orthorhombic MnPdP in Pmmn, collinear uudd ordering; DFT-HSE06; computed band gap: 0.0 eV
cubic La2AgHg in Fm-3m; optB86b-vdW; mean Fermi velocity: 3.702 10⁵ m/s
monoclinic In2Ge2O7; DFT-PBEsol; hole mass (harmonic mean over directions): 1.269 m_e
hexagonal Ni2Ge in P-62m; DFT-PBEsol (remark: doubtful); density of states within about 0.2 eV of the Fermi level: 0.455 states/eV per atom
trigonal CdSnS in P3m1; DFT-PBEsol; density of states within about 0.2 eV of the Fermi level: 0.329 states/eV per atom; mean Fermi velocity: 7.784 10⁵ m/s
tetragonal Hf4TaN4 in I4/m; DFT-r2SCAN; density: 14.04 g/cm³; mean distance to the nearest neighbour: 2.216 Å; lattice constant a: 7.023 Å; lattice constant c: 4.562 Å; mean distance from the Ta site to its 4 nearest neighbours: 2.223 Å
Ni2SnSb in P-6m2; DFT-r2SCAN; lattice constant a: 3.938 Å; lattice constant c: 5.067 Å; density: 8.734 g/cm³; mean distance to the nearest neighbour: 2.553 Å
C2H4O2SSe in Pc, -2% uniaxial strain along [010]; rVV10; mean electron mass: 1.02 electron masses
rhombohedral Ca4MgSe5 in R-3m; DFT-HSE06; computed band gap: 3.1 eV
orthorhombic HfGeO4 in Cmmm, -2.4% (100) biaxial strain; DFT-r2SCAN; volume: 11 Å³ per atom [measured: unstrained HfGeO4 (I41/a): volume = 10.34 Å³/atom (diffraction)]
hexagonal Fe3Sn; DFT-PBEsol; net moment: 1.6 μB per atom [measured: saturation moment per atom = 1.7 μB (single crystal, 2 K, SQUID magnetometry)]
CsCl-type TiRu, uniaxially strained by -1.5% along [111]; SCAN+rVV10; computed band gap: 0.0 eV [measured: unstrained TiRu (B2, Pm-3m): band gap = 0 eV (a metal, no gap)]